First-principles data

According to DFT (PBEsol), Y$_3$Co$_2$Zn [P4/mmm] has a unit-cell parameter a of 3.341 Å, a unit cell dimension c of 10.31 Å, a crystallographic density D$_x$ of 6.487 g/cm³ and an average nearest-neighbour interatomic distance of 2.882 Å.
At the HSE06 hybrid DFT level, wurtz-stannite MgCu$_2$SiS$_4$ shows a unit-cell parameter a of 7.561 Å, a b-axis length of 6.465 Å, a unit cell dimension c of 6.194 Å, a crystallographic density D$_x$ of 3.375 g/cm³, an average nearest-neighbour interatomic distance of 2.216 Å and a smallest first-neighbour distance of magnesium of 2.431 Å. Experimentally, MgCu2SiS4 (Pmn21) has a = 7.563, b = 6.448, c = 6.179 Å (single crystal, single-crystal X-ray diffraction, on the paper's own axes) and a density of 3.392 g/cm³ (orthorhombic, from X-ray cell).
At the r2SCAN meta-GGA level, ordered Zn$_{0.5}$Cd$_{0.5}$Te [P$\bar{4}$m2] (-3% strain applied along the [110] axis) shows a unit-cell parameter a of 4.424 Å, a unit cell dimension c of 12.91 Å, a crystallographic density D$_x$ of 5.697 g/cm³, an average nearest-neighbour interatomic distance of 2.719 Å, a smallest first-neighbour distance of cadmium of 2.813 Å and a longest Cd–X distance (X = first-shell neighbor) of 2.818 Å.
According to HSE06 hybrid DFT, La$_2$ScAlO$_6$ [C2/m] has a unit-cell parameter a of 9.558 Å, a b-axis length of 5.513 Å, a unit cell dimension c of 5.561 Å, a crystallographic density D$_x$ of 6.172 g/cm³, an average nearest-neighbour interatomic distance of 2.024 Å and a β angle of the conventional unit cell of 125.1 °.
According to r2SCAN meta-GGA, titanium monoxide [P$\bar{6}$2m] has a unit-cell parameter a of 4.988 Å, a unit cell dimension c of 2.875 Å, a crystallographic density D$_x$ of 5.136 g/cm³, an average nearest-neighbour interatomic distance of 2.012 Å and a smallest separation between any titanium atom and another atom of 1.968 Å. In experiments on it, a = 4.994, c = 2.877 Å (single crystal, X-ray diffraction). In experiments on TiO (NaCl structure, Fm-3m), the density is 4.93 g/cm³ (about 16% of lattice sites vacant).
At the r²SCAN+D3(BJ) level, C$_2$H$_6$Cl$_2$SO [P2$_1$] (under an applied pressure of 6 GPa) shows a unit-cell parameter a of 5.181 Å, a b-axis length of 6.395 Å, a unit cell dimension c of 7.323 Å, a crystallographic density D$_x$ of 2.097 g/cm³, an average nearest-neighbour interatomic distance of 1.333 Å and a smallest first-neighbour distance of hydrogen of 1.079 Å.
According to r2SCAN meta-GGA, Hf5TaAg2 [P-4m2] (+2.4% uniaxial strain along [001]) has a unit-cell parameter a of 5.405 Å, a unit cell dimension c of 5.531 Å, a crystallographic density D$_x$ of 13.25 g/cm³, an average nearest-neighbour interatomic distance of 2.785 Å, a smallest first-neighbour distance of tantalum of 2.766 Å and a longest Ta–X distance (X = first-shell neighbor) of 3.299 Å.
At the r2SCAN meta-GGA level, Bi$_2$TeO$_6$ [Cmce] shows a unit-cell parameter a of 5.383 Å, a b-axis length of 16.65 Å, a unit cell dimension c of 5.387 Å, a crystallographic density D$_x$ of 8.827 g/cm³ and an average nearest-neighbour interatomic distance of 2.058 Å.
At the DFT (PBEsol) level, VAu$_2$ [Cmcm] shows a unit-cell parameter a of 8.417 Å, a b-axis length of 4.779 Å, a unit cell dimension c of 4.779 Å and a crystallographic density D$_x$ of 15.37 g/cm³. In experiments on it, a = 8.482, b = 4.81, c = 4.684 Å (diffraction, on the paper's own axes).
According to r2SCAN meta-GGA, In$_7$NP$_6$ [R3m] has a unit-cell parameter a of 4.091 Å, a unit cell dimension c of 70.18 Å, a crystallographic density D$_x$ of 4.915 g/cm³ and an average nearest-neighbour interatomic distance of 2.469 Å.
At the r²SCAN+D3(BJ) level, Nb$_2$Se [P4/nmm] (ε$_{biax}$ = +2% in the (001) plane) shows a unit-cell parameter a of 3.450 Å, a unit cell dimension c of 9.711 Å, a crystallographic density D$_x$ of 7.609 g/cm³, an average nearest-neighbour interatomic distance of 2.717 Å, a smallest first-neighbour distance of niobium of 2.685 Å and a longest Nb–X distance (X = first-shell neighbor) of 3.450 Å.
At the DFT (PBEsol) level, tetragonal BaCuCrAs2 [No. 119] (moments aligned in the same direction) shows a unit-cell parameter a of 4.048 Å, a unit cell dimension c of 12.72 Å, a crystallographic density D$_x$ of 6.417 g/cm³ and an average nearest-neighbour interatomic distance of 2.629 Å.
At the r2SCAN meta-GGA level, Sc2Ir3Sn2 [R3m] shows a unit-cell parameter a of 4.509 Å, a unit cell dimension c of 21.89 Å, a crystallographic density D$_x$ of 11.69 g/cm³ and an average nearest-neighbour interatomic distance of 2.721 Å.
According to DFT (PBEsol), NbMoPt$_6$ [P4/mmm] (ε$_{biax}$ = -1% in the (001) plane) has a unit-cell parameter a of 3.900 Å, a unit cell dimension c of 7.959 Å, a crystallographic density D$_x$ of 18.64 g/cm³, an average nearest-neighbour interatomic distance of 2.758 Å, a smallest first-neighbour distance of niobium of 2.758 Å and a longest Nb–X distance (X = first-shell neighbor) of 2.784 Å.
At the HSE06 hybrid DFT level, BaZrN$_2$ [P4/nmm] (+3% strain applied along the [001] axis) shows a unit-cell parameter a of 4.118 Å, a unit cell dimension c of 8.656 Å, a crystallographic density D$_x$ of 5.805 g/cm³, an average nearest-neighbour interatomic distance of 2.265 Å, a smallest first-neighbour distance of nitrogen of 2.001 Å and a longest N–X distance (X = first-shell neighbor) of 2.196 Å. Experimentally, unstrained BaZrN2 (P4/nmm) has a = 4.161, c = 8.392 Å (powder, diffraction).
At the r2SCAN meta-GGA level, TaMoRh$_8$ [Cmmm] (ε$_{biax}$ = -2% in the (001) plane) shows a unit-cell parameter a of 3.778 Å, a b-axis length of 18.83 Å, a unit cell dimension c of 3.940 Å, a crystallographic density D$_x$ of 13.04 g/cm³, an average nearest-neighbour interatomic distance of 2.651 Å and a smallest first-neighbour distance of rhodium of 2.601 Å.
According to r2SCAN meta-GGA, Sn$_3$Sb$_2$Se$_6$ [P$\bar{3}$1m] has a unit-cell parameter a of 7.065 Å, a unit cell dimension c of 7.353 Å, a crystallographic density D$_x$ of 5.609 g/cm³, an average nearest-neighbour interatomic distance of 2.930 Å, a smallest first-neighbour distance of antimony of 2.901 Å and a longest Sb–X distance (X = first-shell neighbor) of 2.901 Å.
At the r²SCAN+rVV10 level, Sn3HfS3Se5 [P3m1] (+1% biaxial strain in the (0001) plane) shows a unit-cell parameter a of 3.789 Å, a unit cell dimension c of 24.32 Å, a crystallographic density D$_x$ of 5.633 g/cm³, an average nearest-neighbour interatomic distance of 2.648 Å, a smallest first-neighbour distance of sulfur of 2.562 Å and a longest S–X distance (X = first-shell neighbor) of 2.613 Å.
According to r2SCAN meta-GGA, Ti$_6$AlGa$_2$N$_3$ [C2/m] (ordered, space group C2/m, 67% unlike pairs) has a unit-cell parameter a of 5.169 Å, a b-axis length of 8.954 Å, a unit cell dimension c of 6.960 Å, a crystallographic density D$_x$ of 5.275 g/cm³ and an average nearest-neighbour interatomic distance of 2.257 Å.
At the r²SCAN+D3(BJ) level, C6H22Br4N2Sn [P-1] (at 1 GPa) shows a unit-cell parameter a of 6.595 Å, a b-axis length of 7.418 Å, a unit cell dimension c of 8.114 Å, a crystallographic density D$_x$ of 2.500 g/cm³, an average nearest-neighbour interatomic distance of 1.244 Å and a smallest first-neighbour distance of nitrogen of 1.033 Å.
According to r²SCAN+D3(BJ), Zr$_2$Pt$_2$Se$_5$Te$_3$ [P3m1] (ε$_{biax}$ = +2.4% in the (0001) plane) has a unit-cell parameter a of 3.949 Å, a unit cell dimension c of 22.72 Å, a crystallographic density D$_x$ of 7.306 g/cm³, an average nearest-neighbour interatomic distance of 2.681 Å, a smallest first-neighbour distance of platinum of 2.593 Å and a longest Pt–X distance (X = first-shell neighbor) of 2.658 Å.
According to r2SCAN meta-GGA, PtCu8 [I4/mmm] has a unit-cell parameter a of 7.679 Å, a unit cell dimension c of 3.652 Å, a crystallographic density D$_x$ of 10.85 g/cm³ and an average nearest-neighbour interatomic distance of 2.515 Å.
At the DFT (PBEsol) level, CaLaIrPt [Amm2] shows a unit-cell parameter a of 4.174 Å, a b-axis length of 3.984 Å, a unit cell dimension c of 10.93 Å, a crystallographic density D$_x$ of 10.35 g/cm³ and an average nearest-neighbour interatomic distance of 2.838 Å.
At the DFT (PBEsol) level, Sr$_3$Zn$_2$P$_4$ [C2/m] shows a unit-cell parameter a of 15.61 Å, a b-axis length of 4.150 Å, a unit cell dimension c of 6.675 Å, a crystallographic density D$_x$ of 4.308 g/cm³, an average nearest-neighbour interatomic distance of 2.605 Å and a β angle of the conventional unit cell of 112.7 °.